Crystal; Space group; Case; Method; Result; expt.
beta-Ca3N2; -; -; strained cells' stresses (r2SCAN); longitudinal elastic modulus (AMSET input) 132 GPa; -
tetragonal Ni34Zr3O40; I4/mmm; -; Boltzmann equation in r2SCAN+U; mean phonon Γ/ω at 300 K (r2SCAN+U BTE) 2.07 %; -
orthorhombic Rb2S5; P2_12_12_1; -; a photodiode's simulation (drift-diffusion, with HSE06's gap and AMSET on r2SCAN's bands); "bandwidth (BW) as a photodiode 0.427 GHz; bandwidth-efficiency product (BEP) 0.43 GHz; saturation photocurrent density 25.4 A/cm²; QE at 266 nm 100 %"; -
tetragonal LaAsO4; I4_1/amd; -; r2SCAN+rVV10; net magnetization 0.00 μB/atom; -
monoclinic Sr2SiS4; P2_1/m; -; r2SCAN+rVV10; calculated energy band gap 3.35 eV; band gap = 4.35 eV (monoclinic P21/m, powder, diffuse reflectance)
BaCd2As2O8; P21/c; temperature: 300; Boltzmann equation in PET-MAD, on a structure that the potential relaxed and DFT didn't; average fractional linewidth Γ/ω at T = 300 K from the phonon BTE with an ML potential 9.49 %; -
monoclinic Ti4Zn2O; C2/m; -; r²SCAN; "second-highest principal plasma energy divided by the highest 0.91; fraction of incident solar radiation absorbed by a flat surface 45 %; daylight transmittance at a film thickness of 200 nm 0.00 %; plasmonic figure of merit −ε′/ε″ at 555 nm 0.00; reflectance (555 nm) 51 %; difference in %R between polarizations (λ = 555 nm) 7 points"; -
monoclinic Y3GaTe2; C2/m; -; r²SCAN; net magnetization 0.00 μB/atom; -
monoclinic Ga4Al2O9; C2/m; -; HSE; average volume per atom 10.1 Å^3/atom; -
monoclinic InAlTe3; Cc; -; r²SCAN; "ρ 4.97 g cm⁻³; formation energy with respect to competing phases 3 meV atom⁻¹; cohesive energy per atom 3.07 eV per atom"; -
NiRhAs; P4/nmm; -; r²SCAN; average volume per atom 13.1 Å^3/atom; volume = 13.05 Å³/atom (diffraction)
α-CaAlF5; C2/c; -; r2SCAN+rVV10; average volume per atom 12.9 Å^3/atom; volume = 13.09 Å³/atom (diffraction)
AgCuZnSiTe4; I-4; temperature: 600, bands: hse06, carriers: holes, doping: 19; AMSET without the carriers' screening of phonons (r2SCAN's bands fitted to HSE06's, with spin-orbit coupling); "μ_h (AMSET, 600 K) 86 cm2/V·s; hole drift mobility along the second-best axis at T = 600 K from AMSET 81 cm2/V·s; POP share of the total hole scattering rate at 600 K (pure crystal) 91 %; Fröhlich scattering rate for holes in the pristine material at 600 K 39.6 per ps; hole mobility at p = 10¹⁹ cm⁻³ and 600 K (AMSET) 59 cm2/V·s; σ (p = 10¹⁹ cm⁻³, 600 K, AMSET) 94 S/cm"; -
tetragonal Bi2NiO6; P4_2/mnm; temperature: 300, mass of: O, mass: 64.0; Boltzmann equation in r2SCAN+U, with O's mass set to 64; "mean phonon Γ/ω at 300 K (r2SCAN+U BTE, atomic mass of one species altered) 1.30 %; off-diagonal fraction of the phonon thermal conductivity at 300 K in an r2SCAN+U BTE calculation with the mass of one atomic species changed 5.00 %; τ_4ph⁻¹/τ_tot⁻¹ of heat-carrying modes (300 K, BTE, r²SCAN+U, modified mass for one element) 16.0 %; mean free path Λ_50 at which the normalised cumulative κ_lat reaches 0.5 (r²SCAN+U BTE, one element's mass modified, T = 300 K) 24.7 nm"; -
tetragonal Fe8Si; I4/mmm; (1 1 0) facet; r²SCAN; surface energy per unit area 2.22 J/m^2; -
pseudowollastonite-type BaGeO3; -; -; r2SCAN with the gap of HSE06, with independent particles; "Im(ñ) of the film at 193 nm 0.16; film refractive index at 193 nm 2.05"; -
orthorhombic NbMo3; Immm; (0 1 0) facet; r²SCAN; workfunction 4.50 eV; -
Bi3Se4; R-3m; -; r2SCAN+rVV10; "ρ 7.69 g cm⁻³; formation energy with respect to competing phases 76 meV atom⁻¹; cohesive energy per atom 2.98 eV per atom; N(E_F) 0.37 per eV per atom"; -
CdI2-type ZrSe2; -; -; HSE; calculated minimum direct band gap 1.80 eV; smallest direct gap = 1.61 eV
CuAu-ordered In0.5Al0.5As; -; -; Boltzmann equation in r2SCAN+rVV10; "ratio of coherence conductivity κ_c to total lattice thermal conductivity κ_L at 300 K (BTE with the r2SCAN functional) 0.00 %; ratio of maximum to minimum directional lattice thermal conductivity at 300 K from the Boltzmann transport equation with the r2SCAN functional 1.34; 300 K lattice thermal conductivity (LTC) in the lowest-κ direction from r2SCAN Boltzmann transport calculations 20.08 W m-1 K-1; mean phonon Γ/ω at 300 K (r2SCAN BTE) 0.50 %; directionally averaged lattice thermal conductivity κ_L at 300 K from the r2SCAN phonon BTE 24.70 W m-1 K-1"; -
tetragonal KSrCu2Te4; I4mm; -; r2SCAN+rVV10; ΔE_f -0.78 eV per atom; -
Ba(ClO4)2; Fddd; -; a fit to the RPA's screening (on r2SCAN's bands); inverse range of the dielectric screening 1.43 Å⁻¹; -
orthorhombic CsLuZnTe3; Cmcm; -; strained cells' stresses (r2SCAN+rVV10); longitudinal elastic modulus (AMSET input) 45 GPa; -
Na2MgSnS4; P2/m; -; derived from perturbation theory for the dielectric response (r2SCAN); "maximum principal refractive index n_max 2.38; ⟨Z*⟩(Sn) 3.77 e"; -
tetragonal CoSn2; I4/mcm; gap: HSE06, wavelength: 365, period: 100, width: 30, height: 150; Meep, on r2SCAN; "wire-grid PER at 365 nm 46.5 dB; WGP transmission T (λ = 365 nm) 60 %"; -
orthorhombic ZrCoGe; Pnma; -; r2SCAN+DMFT at 600 K with a fixed double counting; relative change in ρ at one-tenth of the assumed scattering rate 73 %; -
infinite-layer NdNiO2; -; -; r2SCAN+DMFT at 600 K; relative change in ρ at one-tenth of the assumed scattering rate 88 %; -
NaNb2Te4; P3m1; -; r2SCAN+rVV10; ΔE_f -0.64 eV per atom; -
full-Heusler Co2CrGa; -; -; r2SCAN+DMFT at 600 K with a fixed double counting, paramagnetic, with an assumed rate for phonons; ρ(T = 600 K) calculated within DMFT 129 μΩ·cm; -
monoclinic Ba2Ru3O10; C2/m; -; r²SCAN; bulk modulus B_0 116 GPa; -
Ho5CuS4; I4/m; -; r²SCAN; "ρ 8.04 g cm⁻³; formation energy with respect to competing phases 6 meV atom⁻¹; N(E_F) 0.26 per eV per atom"; -
orthorhombic Mg2CdZnS4; Pmn2_1; (0 1 0) facet; r²SCAN; surface energy per unit area 0.47 J/m^2; -